DFT results

With r²SCAN, averaged at 300 K, we obtain for KBiTe₂ in R3̄m, #166 a mean hole mass of 1.371 mₑ.
Calculations on Heusler DyPd₂In with a learned potential, quasi-harmonic to first order, on a structure that the potential relaxed and DFT didn't yield a mean linear thermal expansion at 300 K by a learned potential of 15.3 10⁻⁶/K, a mean linear thermal expansion from 300 to 1000 K by a learned potential of 15.5 10⁻⁶/K, a mean Grüneisen parameter at 300 K by a learned potential of 2.49, a thermal pressure coefficient at 300 K by a learned potential of 5.36 MPa/K, a thermal expansion along a at 300 K by a learned potential of 15.3 10⁻⁶/K and a thermal expansion along b at 300 K by a learned potential of 15.3 10⁻⁶/K.
With r²SCAN+rVV10, we obtain for WReTe₂ in P4̄m2, #115 (remark: the magnetic order is undecided) a largest atomic moment of 0.34 μB, a magnetisation of 0.05 T, a size of the spin polarisation at Fermi level of 4 % and a lead of parallel spins over the best other order of 2 meV per magnetic atom.
With r²SCAN+rVV10, we obtain for BaSrPb in Pnma a mean electron mass of 0.19 m_e.
Calculations on CuPtTe₃ in R3m, #160 with PBE yield a volume of 25.7 Å³/atom.
Calculations on palladium diarsenide in Pnnm, #58 with PBEsol, at 300 K with vibrations yield a volume at 300 K with vibrations by PBEsol of 18.63 Å³ per atom. In experiments on PdAs2 (Pa-3), the volume is 17.81 Å³/atom (diffraction).
Calculations on AgAuI₂ in C2, #5 with r2SCAN yield an energy above competing phases of 31 meV/atom.
With r²SCAN+rVV10, we obtain for RbK₂PtGe₄ in Pmmn, #59 a ratio of the highest to the middle plasma frequency of 4.2.
Calculations on GdIrBeH₂ in P6₃/mmc, #194 with r2SCAN yield a density of 10.04 g/cm³, an energy above competing phases of 86 meV/atom, a cohesive energy of 4.53 eV/atom and a states at Fermi level of 0.33 per eV per atom.
Calculations on LaCuGeTe3 in Cmcm with r²SCAN+rVV10 yield a static permittivity of 64.1.
With r2SCAN, we obtain for titanium diboride in I4₁/amd, #141 a calculated band gap of 0.00 eV. As measured, TiB2 (phase not stated) has a band gap of 0 eV (a metal, no gap).
Calculations on Li₂CdGeO₄ in I4̄2m, #121 with r2SCAN yield a hole mass in the heaviest direction of 6.09 mₑ, a holes' distance to the next band at their edge of 0.71 eV, an electrons' least distance to the next band, among the states near their edge of 3.84 eV and a holes' least distance to the next band, among the states near their edge of 0.47 eV.
With r2SCAN, we obtain for Li₅Sr in P6/mmm, #191 an energy of formation of 0.00 eV/atom.
With PBEsol, we obtain for SrAcTl₂ in Fm3̄m, #225 a logarithmic mean energy of the phonons that couple of 5.8 meV, a London penetration depth without defects of 52 nm, a coherence length without defects of 208 nm, a spread of the superconducting gap over the Fermi surface of 8 % and a product of λ and the phonons' mean square energy of 38 meV².
With r²SCAN+rVV10, we obtain for KLaSe3 in Pmmn a net moment of 0.00 μB/atom.
Calculations on V₂OBr₄ in C2/m, #12 with r²SCAN+rVV10 yield a density of 4.79 g/cm³, an energy above competing phases of 143 meV/atom, a cohesive energy of 4.05 eV/atom and a states at Fermi level of 0.51 per eV per atom.
With r²SCAN, for the best-conducting or the mean polarisation, we obtain for ZrSBr in Pmmn, #59 an energy of the lowest plasmon for the best-conducting or the mean polarisation of 2.26 eV.
Calculations on strontium azide in Ccce, #68 with HSE06 yield a calculated least direct gap of 4.69 eV.
Calculations on Na₂LuScO₄ in R3̄m, #166 (temperature: 300) with Boltzmann equation in r²SCAN yield a mean lattice thermal conductivity at 300 K by the Boltzmann equation in r2SCAN of 8.39 W/(m K).
Calculations on rubidium hexachloroplatinate in Fm3̄m, #225 with r²SCAN+rVV10 yield an energy of formation of -1.55 eV/atom. As measured, it has a formation enthalpy of -1245.6 kJ/mol (298 K).
Calculations on Zr₂Nb₅Zn in P4/mmm, #123 with PBEsol yield a resistivity at 300 K of a square wire 8 nm wide of 35.2 μΩ cm.
With r2SCAN, we obtain for zinc cyanamide in Cmc2₁, #36 a calculated band gap of 3.39 eV. When ZnCN2 (I-42d) is measured, the band gap is 4.32 eV (indirect gap).
With HSE06, we obtain for Ba₂HfTiO₆ in Fm3̄m, #225 an energy of formation of -3.34 eV/atom.
Calculations on LiScMg₂Sn₂ in P4̄m2, #115 with r²SCAN+rVV10 yield a lowest optical vibration at Γ of 92 cm⁻¹ and a highest vibration at Γ, with the longitudinal shift of 300 cm⁻¹.